{"compound": "AgYPo2", "space_group": "Imma", "method": "LDA", "remark": "doubtful: it includes the strain energy of another functional's geometry", "energy relative to the R3̄m ordering [meV atom⁻¹]": 28.39}
{"compound": "Sn₃SSe₃Te₂", "space_group": "P3m1", "method": "HSE06+D3(BJ)", "theoretical band-gap energy [eV]": 0.0}
{"compound": "HgZn₄S₃Se₂", "space_group": "Imm2", "method": "RS-DDH", "theoretical direct gap Eg,dir [eV]": 1.887}
{"compound": "C₂₆H₂₆Br₂N₂S₃", "space_group": "P1̄", "method": "MS0", "electron effective mass m* [m_e]": 1.94}
{"compound": "ZrSiS (zirconium silicon sulfide)", "space_group": "P4/nmm", "system": "-2% biaxial strain in the (110) plane", "method": "PET-OMat-S+D3(BJ) (machine-learned potential)", "remark": "without LO-TO splitting", "highest phonon wavenumber at q = 0 (without LO–TO splitting) [cm^-1]": 403, "measured": "unstrained ZrSiS (tetragonal PbFCl-type, P4/nmm): highest zone-centre phonon = 347 cm⁻¹ (single crystal, 300 K, Raman spectroscopy)"}
{"compound": "Sb₂GaP₂As", "space_group": "Imm2", "method": "PET-OMat-S (machine-learned potential)", "lowest optical phonon frequency at Γ (imaginary shown as negative) [cm^-1]": -53.83}
{"compound": "TiTe₂ (titanium(IV) telluride)", "space_group": "P6₃/mmc", "method": "r²SCAN+D3(BJ)", "mean atomic volume [A^3/atom]": 28, "measured": "TiTe2 (P-3m1): volume = 26.76 Å³/atom (diffraction)"}
{"compound": "Ta₃ReS₆Se₂", "space_group": "Imm2", "system": "-1.5% biaxial strain in the (010) plane", "method": "HSE06+D3(BJ)", "theoretical band-gap energy [eV]": 0.0}
{"compound": "InAgSe2", "space_group": "P-421m", "system": "on the lattice of YAgSe2", "method": "r2SCAN", "C11 [GPa]": 64.06, "C12 [GPa]": 40.34, "C13 [GPa]": 40.68, "C33 [GPa]": 58.97, "C44 [GPa]": -12.68}
{"compound": "TaFeNi₂", "space_group": "P4/mmm", "method": "HSE06", "remark": "doubtful: the cell isn't fully relaxed", "formation energy [eV atom⁻¹]": 0.0}
{"compound": "Cu₂CrGeSe₄", "space_group": "Pmn2₁", "method": "r2SCAN", "density of electronic states g(E) within roughly 0.4 eV on either side of the Fermi level [states/eV per atom]": 0.325, "spin polarisation of the electronic states near the Fermi level [%]": 95.93, "largest single-site spin moment (m_max) [μ_B]": 3.815}
{"compound": "Mo₃Se₄", "space_group": "R3̄", "method": "r2SCAN", "mean atomic volume [A^3/atom]": 22, "measured": "volume = 21.06 Å³/atom (diffraction)"}